Simulation summary

monoclinic K2NH2 [C2, No. 5] by r2SCAN+rVV10 => modulus of rigidity 2 GPa, Young's modulus 5 GPa
NiO [Fm-3m] by r2SCAN+U => modulus of rigidity 108 GPa, Young's modulus 277 GPa [experiment: shear modulus = 90.77 GPa (single crystal, 298 K), Young's modulus = 231.9 GPa (single crystal, 298 K)]
trigonal KIn2VN4 [P3121, No. 152] by r²SCAN => modulus of rigidity 60 GPa, Young's modulus 154 GPa
cubic Mn5Al8 [I-43m, No. 217] by r²SCAN => modulus of rigidity 72 GPa, Young's modulus 175 GPa
orthorhombic Sr3AsN [Pnma, No. 62] by r²SCAN => modulus of rigidity 33 GPa, Young's modulus 82 GPa
orthorhombic YNiH3 [Cmcm, No. 63] by r²SCAN => modulus of rigidity 64 GPa, Young's modulus 159 GPa
tetragonal CaOs2Si2 [I4/mmm, No. 139] by r²SCAN => modulus of rigidity 80 GPa, Young's modulus 202 GPa
SrSnAs2 [R-3m] by r2SCAN+rVV10 => modulus of rigidity 29 GPa, Young's modulus 75 GPa
ι-Ce7O12 by r²SCAN => modulus of rigidity 59 GPa, Young's modulus 157 GPa
orthorhombic Y4Ni3Ge [Pmm2, No. 25] by r²SCAN => modulus of rigidity 25 GPa, Young's modulus 67 GPa
triclinic (AsH3)(As4S4) [P1, No. 1] by r2SCAN+rVV10 => modulus of rigidity 4 GPa, Young's modulus 11 GPa
tetragonal Ta4WNi15 [I4/m, No. 87] by r²SCAN => modulus of rigidity 108 GPa, Young's modulus 284 GPa
orthorhombic Nb3WIr2Pt6 [Amm2, No. 38] by r²SCAN => modulus of rigidity 123 GPa, Young's modulus 323 GPa
rhombohedral RuZn [R-3m, No. 166] by r²SCAN => modulus of rigidity 52 GPa, Young's modulus 141 GPa
cubic ordered CoGa0.5Al0.5 [Fm-3m, No. 225] by r2SCAN+rVV10 => modulus of rigidity 121 GPa, Young's modulus 297 GPa
triclinic Cs15KLi16Co7O28(CO4) [P1, No. 1] by r2SCAN+U => modulus of rigidity 20 GPa, Young's modulus 52 GPa
monoclinic Hf8C4N3 [C2/m, No. 12] by r2SCAN+rVV10 => modulus of rigidity 174 GPa, Young's modulus 421 GPa
hexagonal ZnNb4S8 [P63/mmc, No. 194] by r²SCAN => modulus of rigidity 44 GPa, Young's modulus 111 GPa
monoclinic Tb2Ge2O7 [C2/m, No. 12] by r²SCAN => modulus of rigidity 49 GPa, Young's modulus 131 GPa
Ni2Ir3Ga3 [R-3m] by r²SCAN => modulus of rigidity 96 GPa, Young's modulus 253 GPa
rhombohedral NaLiTiCl6 [R-3, No. 148] by r2SCAN+rVV10 => modulus of rigidity 12 GPa, Young's modulus 30 GPa
PbSnTe2 [P4/m] by r2SCAN+rVV10 => modulus of rigidity 10 GPa, Young's modulus 26 GPa
tetragonal Ti2Os [I4/mmm, No. 139] by r²SCAN => modulus of rigidity 99 GPa, Young's modulus 253 GPa
rhombohedral ordered Mg0.5Cd0.5Te0.5Se0.5 [R3m, No. 160] by r2SCAN+rVV10 => modulus of rigidity 15 GPa, Young's modulus 40 GPa
tetragonal ordered SrSn0.5Si0.5N2 [I-4, No. 82] by r²SCAN => modulus of rigidity 54 GPa, Young's modulus 139 GPa
orthorhombic Ac3AlTe6 [Cmc21, No. 36] by r²SCAN => modulus of rigidity 15 GPa, Young's modulus 39 GPa
tetragonal PrNi9In2 [P4/mbm, No. 127] by r²SCAN => modulus of rigidity 67 GPa, Young's modulus 174 GPa
ThSi2-type YSi2 [I41/amd, No. 141] by r²SCAN => modulus of rigidity 20 GPa, Young's modulus 56 GPa
monoclinic Lu6PtGe2Si7 [Pm, No. 6] by r²SCAN => modulus of rigidity 62 GPa, Young's modulus 151 GPa
AgHg2BS4 [Pmn21] by r2SCAN+rVV10 => modulus of rigidity 20 GPa, Young's modulus 56 GPa
cubic AgCd3O4 [Pm-3m, No. 221] by r²SCAN => modulus of rigidity 45 GPa, Young's modulus 123 GPa
hexagonal ScB3O6 [P63/m, No. 176] by r²SCAN => modulus of rigidity 24 GPa, Young's modulus 57 GPa